Computed values

GGA-PBEsol predicts that half-Heusler LuNiBi [F-43m] (-0.5% biaxial strain in the (001) plane) has a volume of 20.7 Å³/atom.
GGA-PBE predicts that cubic SnTiO3 [Pm-3m] has a volume of 12.4 Å³/atom.
GGA-PBE gives In3BP4 [P-43m] (at 1 GPa) a volume of 21.6 Å³/atom.
GGA-PBEsol predicts that Cu2InGaTe4 [I-4] has a volume of 28.2 Å³/atom.
GGA-PBEsol gives 4H-SiC (+2.4% uniaxial strain along [1-100]) a volume of 10.6 Å³/atom. Experimentally, unstrained SiC (R3m) has a volume of 10.36 Å³/atom (diffraction).
revPBE+D3 predicts that CsPbI2Br [P4/mmm] has a volume of 47.8 Å³/atom. In the lab, CsPbI2Br (P21/m) shows a volume of 48.16 Å³/atom (295 K, diffraction).
SevenNet-0 (machine-learned potential) gives SnGe2Si3N8 [Pm] (-1% uniaxial strain along [100]) a volume of 12.2 Å³/atom.
Stillinger-Weber (force field) predicts that the cadmium mercury telluride CdHgTe2 [R3m] (+4.5% uniaxial strain along [0001]) has a volume of 34.5 Å³/atom.